{"formula": "YbP", "sg": "No. 225", "xc": "HSEsol", "formation energy per atom [eV/atom]": -1.20}
{"formula": "Hf3Si2", "sg": "P4/mbm", "expt.": "a = 6.982 Å (powder, Debye-Scherrer X-ray diffraction)", "xc": "HSE06", "a-axis length [Å]": 7.001, "c-axis lattice parameter [Å]": 3.686}
{"formula": "cubic Nb3Sn", "expt.": "bulk modulus 165 GPa (A15, 35 K, adiabatic)", "xc": "vdW-DF3-opt2", "compression modulus [GPa]": 172}
{"formula": "pyrochlore-type La2Zr2O7", "xc": "r2SCAN", "elastic stiffness coefficient c33 [GPa]": 282, "elastic stiffness coefficient c44 [GPa]": 93.1, "elastic stiffness coefficient c66 [GPa]": 93.1}
{"formula": "RbPb2Br5", "sg": "No. 140", "expt.": "volume 32.05 Å³/atom (diffraction)", "xc": "r2SCAN0", "atomic volume [Å³/atom]": 33.2}
{"formula": "ferroelectric LiNbO3", "sg": "No. 161", "expt.": "shear modulus 66.2 GPa (trigonal, single crystal, 293 K, Hill average of single-crystal constants, adiabatic, resonance), Young's modulus 170 GPa, Poisson's ratio 0.25, C11 203 GPa (single crystal), C12 53 GPa (single crystal, constant field), C13 75.2 GPa (single crystal)", "xc": "vdW-DF-cx", "shear modulus (isotropic average) [GPa]": 66.7, "polycrystalline Young's modulus E [GPa]": 168, "polycrystalline Poisson's ratio ν": 0.257, "elastic stiffness coefficient c11 [GPa]": 202, "elastic stiffness coefficient c12 [GPa]": 61.0, "elastic stiffness coefficient c13 [GPa]": 70.2}
{"formula": "beta-RuP4", "sg": "No. 2", "case": "based on the r2SCAN crystal structure", "expt.": "band gap 0.64 eV (h, triclinic, powder, 400 to 550 K, thermal gap, twice the resistivity activation energy, resistivity vs temperature)", "xc": "QSGW with the vertex", "theoretical Eg [eV]": 1.71}
{"formula": "corundum-type Mg4Ta2O9", "xc": "LDA", "remark": "the highest of several in any direction", "Γ-point LO phonon wavenumber [cm⁻¹]": 810}
{"formula": "PrH2", "sg": "No. 225", "expt.": "formation enthalpy -200 kJ/mol, or -0.691 eV/atom (single crystal, 298 K)", "xc": "PET-OMat (a learned potential that was trained on PBE), at its own relaxed structure and not DFT's", "formation energy per atom [eV/atom]": -0.61}
{"formula": "Pb5Ge3O11", "sg": "No. 143", "expt.": "shear modulus 23.82 GPa (trigonal, single crystal, 298 K, Hill average of single-crystal constants, adiabatic, ultrasonic pulse), Poisson's ratio 0.248 (trigonal, single crystal, 298 K, Hill average of single-crystal constants, adiabatic, resonance), C11 67.8 GPa (298 K, ultrasonic pulse superposition), C12 25.2 GPa (298 K, ultrasonic pulse superposition), C13 18.9 GPa (298 K, ultrasonic)", "xc": "PBEsol", "shear modulus (isotropic average) [GPa]": 21.1, "polycrystalline Young's modulus E [GPa]": 53.2, "polycrystalline Poisson's ratio ν": 0.260, "elastic stiffness coefficient c11 [GPa]": 65.4, "elastic stiffness coefficient c12 [GPa]": 26.3, "elastic stiffness coefficient c13 [GPa]": 16.8}
{"formula": "CaC2", "sg": "I4/mmm", "expt.": "formation enthalpy -62.7 kJ/mol (298 K)", "xc": "revTPSS", "formation energy per atom [eV/atom]": -0.12}
{"formula": "α-Bi2Mo3O12", "case": "based on the r2SCAN crystal structure", "expt.": "band gap 2.88 eV", "xc": "G0W0 from r2SCAN", "theoretical Eg [eV]": 4.18}
{"formula": "SbAs", "sg": "No. 160", "expt.": "band gap 0 eV (metallic, no gap)", "xc": "HSEsol", "theoretical Eg [eV]": 0.00}
{"formula": "scheelite-type KIO4", "xc": "RPBE", "clamped-ion dielectric permittivity ε(∞)": 2.38}
{"formula": "B19 TiPd", "xc": "r2SCAN", "m_spin(Ti) [μ_B]": 0.70}
{"formula": "calomel (HgCl)", "xc": "HSEsol", "remark": "the highest polar mode's", "zone-center TO phonon frequency [cm⁻¹]": 248}
{"formula": "orthorhombic GdFeO3", "expt.": "bulk modulus 182 GPa (GdFeO3-type perovskite, isothermal, from high-pressure compression)", "xc": "vdW-DF3-opt2", "compression modulus [GPa]": 175}
{"formula": "KTaO3", "sg": "Pm-3m", "expt.": "volume 12.69 Å³/atom (298 K, diffraction)", "xc": "PBE+D3", "atomic volume [Å³/atom]": 12.8}
{"formula": "tetragonal FeTe", "sg": "P4/nmm", "expt.": "ordered moment 2 μB (for Fe)", "xc": "r2SCAN0", "m_spin(Fe) [μ_B]": 3.54}
{"formula": "Pd3P2S8", "sg": "No. 164", "xc": "LDA", "formation energy per atom [eV/atom]": -0.34}
{"formula": "ceria (CeO2)", "sg": "Fm-3m", "expt.": "electronic permittivity 5.31 (fluorite)", "xc": "revPBE", "clamped-ion dielectric permittivity ε(∞)": 7.94}
{"formula": "Li2WO3(TeO3)", "sg": "No. 14", "xc": "PBE0", "theoretical minimum direct band gap [eV]": 5.69}
{"formula": "GdPd", "sg": "No. 63", "expt.": "a = 3.736, b = 10.55, c = 4.548 Å (diffraction, on the paper's own axes)", "xc": "vdW-DF-cx", "a-axis length [Å]": 3.719, "b lattice parameter [Å]": 10.561, "c-axis lattice parameter [Å]": 4.512}
{"formula": "NbN", "sg": "No. 225", "expt.": "volume 10.57 Å³/atom (diffraction)", "xc": "PET-OMATPES (a learned potential that was trained on r2SCAN), at its own relaxed structure and not DFT's", "atomic volume [Å³/atom]": 11.0}
{"formula": "2H-WSe2", "sg": "No. 194", "expt.": "formation enthalpy -185.3 kJ/mol (298 K)", "xc": "revPBE", "remark": "it relaxed far from the starting structure", "formation energy per atom [eV/atom]": -0.51}
{"formula": "Cs2TeI6", "sg": "No. 225", "case": "r2SCAN+rVV10 optimized structure", "xc": "QSGW", "theoretical minimum direct band gap [eV]": 3.18}
{"formula": "AlB2-type MgB2", "sg": "P6/mmm", "expt.": "formation enthalpy -0.178 eV/atom (calorimetry)", "xc": "r2SCAN", "formation energy per atom [eV/atom]": -0.18}
{"formula": "ε-FeSi", "sg": "P213", "xc": "r2SCAN+D3", "atomic volume [Å³/atom]": 10.5}
{"formula": "Ag2VI3O11", "sg": "No. 61", "xc": "r2SCAN, corrected for spin-orbit coupling", "formation energy per atom [eV/atom]": -0.73}
{"formula": "NdB4", "sg": "No. 127", "expt.": "a = 7.219, c = 4.102 Å (tetragonal)", "xc": "revPBE", "a-axis length [Å]": 7.271, "c-axis lattice parameter [Å]": 4.141}
{"formula": "cubic CoO", "sg": "No. 225", "expt.": "a = 4.26 Å (rock-salt)", "xc": "PBE0", "a-axis length [Å]": 4.250}
{"formula": "skutterudite EuOs4Sb12", "expt.": "Debye temperature 304 K (filled skutterudite, single crystal, calorimetric, with separate Einstein mode)", "xc": "HSEsol", "Debye characteristic temperature [K]": 302}